How well do first-principles methods describe Zr3Sb (I-4)?

Lattice constant c: calculated: DFT-r2SCAN 5.713 Å | measured: 5.683 Å (polycrystal, powder X-ray diffraction)
Lattice constant a: calculated: DFT-r2SCAN 11.4 Å | measured: 11.335 Å (polycrystal, powder X-ray diffraction)